Crystal, Space group, Theory, V/N [Å³ per atom], observed
Zr₂LaNaO₆, "Imm2, no. 44", PBEsol, 13.3, -
BaSbCl, "Cc, no. 9", PET-OMAD-S (machine-learned potential), 35.9, -
SnAl₂Ga₄Li₄Ge, "Cm, no. 8", PET-OMat-S (machine-learned potential), 18.8, -
SnSi₅, "Amm2, no. 38", PET-MAD-S 1.6 (machine-learned potential), 22.3, -
CrTi₃Cu₂S₈, "R3̄m, no. 166", PBEsol, 17.0, -
Ru₂P, "Pnma, no. 62", PBEsol, 12.9, volume 13.09 Å³/atom (diffraction)
Sc₃B₅N₈, "Cm, no. 8", r²SCAN, 9.5, -
CrSi2-type NbGe₂, -, PBE, 16.5, -
WNbGe₂Si₂, "Amm2, no. 38", PBE, 15.1, -
NaNO₂, "Imm2, no. 44", r²SCAN, 12.8, volume 13.92 Å³/atom (diffraction)
ZrGeO₄, "Cmmm, no. 65", PBE, 11.5, ZrGeO4 (I41/a): volume 10.41 Å³/atom (diffraction)
TiNbO₄, "Cmmm, no. 65", PET-MAD-S 1.6 (machine-learned potential), 11.1, -
Se, "C2, no. 5", r²SCAN+D3(BJ), 27.0, "Se (P21/c): volume 29.25 Å³/atom (150 K, diffraction)"
CdZnSe2, R3m, LDA, 25.0, -
NiFe₄, "C2/m, no. 12", EAM (force field), 11.3, -
AuYGe, "P6₃mc, no. 186", PBE, 21.2, volume 20.52 Å³/atom (diffraction)
Ag₃Pd, "P6̄m2, no. 187", PBEsol, 16.1, -
Ta2O5, Cmmm, PBE, 14.1, Ta2O5 (Pmmm): volume 12.73 Å³/atom (diffraction)
MnKCsH₆, "F4̄3m, no. 216", PBEsol, 17.0, -
ordered In₀.₅Ga₀.₅Te, "I4/mcm, no. 140", PBEsol, 28.5, -
Pt10Tl2AsP, Pmmm, PET-OMat-S (machine-learned potential), 16.8, -
Ni₃Pd, "Pmmm, no. 47", SevenNet-0 (machine-learned potential), 12.1, -
RuSrO₃, "I4/mcm, no. 140", MACE-MPA-0 (machine-learned potential), 12.6, RuSrO3 (Pnma): volume 12.08 Å³/atom (diffraction)
Hg₄Cd₄Te₃SSe₄, "R3m, no. 160", PBEsol, 30.3, -